PET-OMat-S (machine-learned potential) run on PtNiSi₂ in Pmn2₁ finished: volume = 13.8 Å³ per atom
DFT-r2SCAN run on θ-Al2O3 in C2/m finished: volume = 9.4 Å³ per atom; vs experiment: volume = 9.37 Å³/atom (diffraction)
DFT-PBE run on hcp Li finished: volume = 20.1 Å³ per atom; vs experiment: volume = 21.34 Å³/atom (78 K, diffraction)
PBE+D3(BJ) run on NbS₂ in P6₃/mmc finished: volume = 18.1 Å³ per atom
DFT-PBEsol run on Ga₂Se₃ in R3̄c finished: volume = 21.3 Å³ per atom; vs experiment: Ga2Se3 (Cc): volume = 24.56 Å³/atom (diffraction)
SevenNet-0 (machine-learned potential) run on Co₂CuS₄ in Fd3̄m finished: volume = 15.2 Å³ per atom; vs experiment: volume = 15.14 Å³/atom (diffraction)
DFT-PBEsol run on Nb6AlIr in Pm-3 finished: volume = 16.8 Å³ per atom
MACE-MPA-0 (machine-learned potential) run on Cr3TaCN3 in P3m1 finished: volume = 9.2 Å³ per atom
DFT-PBEsol run on Sc₂Au₂SnGe in P4̄m2 finished: volume = 21.0 Å³ per atom
MACE-MPA-0+D3(BJ) (machine-learned potential) run on GeSn₂SiO₈ in P3 finished: volume = 19.8 Å³ per atom
DFT-PBEsol run on RhO₂ in P4₂/mnm finished: volume = 10.3 Å³ per atom
GFN1-xTB (tight binding) run on ordered Zr₀.₅Ti₀.₅Se₂ in Cmmm (remark: doubtful: it relaxed to a cell whose proportions differ from the given one's by over 8%) finished: volume = 23.3 Å³ per atom; vs experiment: Zr0.5Ti0.5Se2 (P2/m): volume = 23.13 Å³/atom (diffraction)
PET-MAD-S 1.6 (machine-learned potential) run on rock-salt TaC in Fm3̄m finished: volume = 11.1 Å³ per atom; vs experiment: volume = 11.04 Å³/atom (diffraction)
DFT-PBE run on YAlO₃ in Imma finished: volume = 10.4 Å³ per atom; vs experiment: YAlO3 (P63/mmc): volume = 12.34 Å³/atom (diffraction)
DFT-PBE run on Bi₂O₂Se in I4/mmm finished: volume = 19.7 Å³ per atom; vs experiment: volume = 18.49 Å³/atom (diffraction)
DFT-PBEsol run on Al3InPAs3 in Pm finished: volume = 23.4 Å³ per atom
DFT-PBEsol run on SiGeCO6 in P2 finished: volume = 12.2 Å³ per atom
PET-OMat-S (machine-learned potential) run on Sc4YN5 in C2/m finished: volume = 12.2 Å³ per atom
PBE+D3(BJ) run on W2HfMoS4Se4 in Pm finished: volume = 19.2 Å³ per atom
SevenNet-0+D3(BJ) (machine-learned potential) run on SrCa₂Ga₃Ge₃H₃ in R3 finished: volume = 17.5 Å³ per atom
DFT-PBE run on zinc-blende ZnS in F-43m finished: volume = 20.2 Å³ per atom; vs experiment: volume = 19.09 Å³/atom (diffraction)
PET-MAD-S 1.6+D3(BJ) (machine-learned potential) run on GaAlO₃ in R3̄ finished: volume = 9.0 Å³ per atom
DFT-r2SCAN run on Hg2SSe in P3m1 finished: volume = 27.8 Å³ per atom
DFT-PBEsol run on YTi₂S₄I in P4/mmm finished: volume = 24.6 Å³ per atom